NbTe [P6₃/mmc] by DFT-PBEsol => DOS within ~0.2 eV of E_F 0.723 states/eV per atom, mean carrier speed at the Fermi energy 4.543 10⁵ m/s, isotropic shear modulus μ (Hill approximation) 68.50 GPa, isotropic Young's modulus in the Voigt–Reuss–Hill (VRH) scheme 174.8 GPa, C11 168.7 GPa, C12 80.64 GPa
trirutile Bi₂MgO₆, (001) plane strained biaxially by +2%, remaining dimensions unchanged by DFT-HSE06 => theoretical direct band gap 0.860 eV, median of the optical transition energies 6.459 eV; vs expt.: Bi2MgO6 (P42/mnm): optical gap = 1.8 eV (at an unstated temperature, on a degenerate n-type polycrystal)